Compound	Space group	System	Theory	Result	observed
ZnCu$_2$SiSeS$_3$	Pc	-	r2SCAN	ΔE$_f$ -0.62 eV per atom	-
Al$_7$Fe$_5$Y	Imm2	-	r2SCAN	transport spin polarization (negative if minority spins dominate) 22 %; minimum plasma energy ħω_p over all directions 2.31 eV; largest principal value of the plasma frequency tensor 3.75 eV; electron mean free path–resistivity product λρ_0 22.0 10⁻¹⁶ Ω m²; resistivity–mean free path product along the most favorable axis 15.9 10⁻¹⁶ Ω m²; resistivity scaling figure of merit ρ$_0$ × λ (worst axis) 34.6 10⁻¹⁶ Ω m²	-
Y4TeS2	R-3m	-	r²SCAN+rVV10	density 5.11 g/cm3; energy above the lowest-energy combination of other phases 39 meV atom⁻¹; cohesion energy 5.47 eV per atom; total density of states (TDOS) at E$_F$ 0.33 per eV per atom	-
Lu2WO6	P2/c	-	r²SCAN+U	ΔE$_f$ -3.28 eV per atom	-
SnHgCu$_2$S$_4$	I$\bar{4}$2m	-	HSE06	theoretical E$_g$^dir 0.80 eV; bandgap calculated with spin–orbit coupling (SOC) 0.79 eV; density 5.52 g/cm3; energy above the lowest-energy combination of other phases -20 meV atom⁻¹	band gap 0.9 eV (powder, diffuse reflectance), band gap 0.83 eV (powder, UV/Vis/NIR diffuse reflectance), density 5.56 g/cm³ (tetragonal, experimental density)
rock-salt yttrium monosulfide	-	-	r2SCAN	total magnetic moment per atom 0.00 μB/atom	-
SnAg$_2$K$_2$Te$_4$	Fmm2	(100) facet	r²SCAN+rVV10	specific surface energy 0.30 J/m²	-
Ti$_4$CN$_3$	R$\bar{3}$m	-	r2SCAN	cell volume per atom 9.6 A^3/atom	-
AgPt$_2$H$_2$	I4/mmm	(001) facet	RPBE	H adsorption energy (RPBE) -0.43 eV	-
TiMoN2	Pnma	-	HSE06	theoretical band gap E$_g$ 0.00 eV	-
Fe5Co4	I4/mmm	-	r2SCAN	mean specific surface energy of the Wulff polyhedron 2.762 J/m²; flatness of the equilibrium crystal habit 1; particle elongation (Gibbs–Wulff construction) 1; formation energy at a particle size of 5 nm 0.047 eV per atom	-
Mo$_{15}$Zr$_8$TeO$_{64}$	Cm	-	rev-vdW-DF2	ΔE$_f$ -2.41 eV per atom	-
AlGaHf$_4$C$_2$	P$\bar{6}$m2	(10$\bar{1}$1) facet	LDA	specific surface energy 2.37 J/m²	-
eta2-AlCu	-	-	r²SCANh	density 5.50 g/cm3; energy above the lowest-energy combination of other phases -16 meV atom⁻¹	density 5.31 g/cm³ (η)
Sr3LaNb3O12	R3	-	G0W0 with spin-orbit coupling	theoretical band gap E$_g$ 5.09 eV	-
Co$_3$Fe$_2$Si	P$\bar{3}$m1	(10$\bar{1}$2) facet	r2SCAN	specific surface energy 2.41 J/m²	-
TaSnO$_3$	C2	-	r2SCAN	theoretical band gap E$_g$ 0.00 eV	-
Ga$_3$SiCN$_3$	Pmn2$_1$	-	HSE06	theoretical E$_g$^dir 3.45 eV	-
CoMn$_3$Si$_4$	R3	(2$\bar{1}$$\bar{1}$3) facet	r2SCAN	specific surface energy 1.94 J/m²	-
Cd4ZnS5	P63mc	-	r2SCAN	total magnetic moment per atom 0.00 μB/atom	-
RbGe$_3$As$_3$	Pnma	(001) facet	r²SCAN+rVV10	electron affinity at the semilocal level 1.74 eV; ionization potential (semilocal DFT) 2.70 eV	-
TaSmNaKO$_5$	P4/nmm	-	r2SCAN	density 5.90 g/cm3; energy above the lowest-energy combination of other phases -9 meV atom⁻¹	-
YCI	C2/m	-	r²SCAN+D4	ΔE$_f$ -1.06 eV per atom	-
LaZnSbO	P4/nmm	-	r2SCAN	shear modulus G 27 GPa; elastic modulus 72 GPa	-
C6H12O8·H2O	P-1	-	r²SCAN+rVV10	total magnetic moment per atom 0.00 μB/atom	-
Fe$_8$CoZn$_3$O$_{16}$	R3m	-	r²SCAN+U	maximum local magnetic moment 4.00 Bohr magnetons; magnetization 0.00 T; energy advantage of parallel spin alignment over the best alternative arrangement -74 meV per magnetic atom	-
o-silicon phosphide	-	-	r²SCAN+rVV10	density 2.37 g/cm3; energy above the lowest-energy combination of other phases -42 meV atom⁻¹; cohesion energy 4.36 eV per atom	density 2.4 g/cm³ (powder)
Ti3CN2	Immm	-	r2SCAN	density 5.25 g/cm3; energy above the lowest-energy combination of other phases -1 meV atom⁻¹; cohesion energy 6.86 eV per atom; total density of states (TDOS) at E$_F$ 0.36 per eV per atom	-
AlBa$_3$As$_3$	Cmce	(001) facet	r²SCAN+rVV10	ionization energy 2.95 eV	-
Ni$_4$La$_3$Si$_4$	Immm	(013) facet, treated as non-magnetic	r2SCAN	work function φ 2.90 eV	-
CuAgSe$_2$	P4$_2$/ncm	(111) facet	r2SCAN	specific surface energy 0.21 J/m²	-
WRh$_2$O$_6$	P4$_2$/mnm	B at an interstitial site (B$_{i}$)	r2SCAN	binding energy (BE) of one additional B atom 0.82 eV; excess volume of the cell with one added B atom over the pristine cell 9.6 Å^3; change in total cell magnetisation on addition of one boron atom 2.58 Bohr magnetons	-